First-principles data

rhombohedral InKO2 (R-3m, no. 166) by r2SCAN => volume 14.5 Å³ per atom
orthorhombic (VO)2P2O7 (vanadyl diphosphate) (Pbcn, no. 60) by r2SCAN => volume 11.4 Å³ per atom [observed: (VO)2P2O7 (Pca21): volume 11.76 Å³/atom (120 K, diffraction)]
orthorhombic Nb2Ba5O10 (Cmc21, no. 36) by HSE06 => calculated least direct gap 4.22 eV
Cs4Bi2O5 (C2/m) by HSE06 => calculated band gap 3.52 eV
orthorhombic La3AsN (Pnma, no. 62) by r2SCAN (remark: the magnetic order is undecided) => largest atomic moment 0.19 μB, magnetisation 0.10 T, size of the spin polarisation at Fermi level 17 %
FrSm63 (Fm-3m) by PBEsol => shear modulus 23 GPa, Young's modulus 57 GPa
monoclinic IrZr (P21/m, no. 11) by r2SCAN => shear modulus 55 GPa, Young's modulus 151 GPa
monoclinic Zr3Sc5La2C2N8 (Cm, no. 8), (100) surface by r2SCAN => surface energy 0.46 J/m²
tetragonal Co7CaSi3 (P4/nmm, no. 129) by r2SCAN => density 6.33 g/cm³, energy above competing phases 24 meV/atom, cohesive energy 4.78 eV/atom, states at Fermi level 0.41 per eV per atom
monoclinic CoFeSi2 (P21, no. 4), (100) surface by r2SCAN => surface energy 2.22 J/m²
orthorhombic PtRhSb (Pnma, no. 62) by r2SCAN => bulk modulus 171 GPa
tetragonal In2Au4Na (I4/mmm, no. 139) by r2SCAN => energy of formation -0.27 eV per atom
rhombohedral Pt4Tc (R-3m, no. 166), without spin polarization by r2SCAN => energy of formation -0.04 eV per atom
monoclinic Sn3Ni4Sb9 (Cm, no. 8) by r2SCAN => energy of formation -0.13 eV per atom
monoclinic Ge2NbOF7 (P21, no. 4) by derived from HSE06, and from the study of self-trapping (r²SCAN+rVV10, with the carrier's self-interaction removed), with any spin-orbit correction => calculated band gap, with any spin-orbit shift, less the depth of the self-trapped hole's level 1.62 eV
orthorhombic VTiSbO6 (Pca21, no. 29) by r²SCAN+U => energy of formation -2.47 eV per atom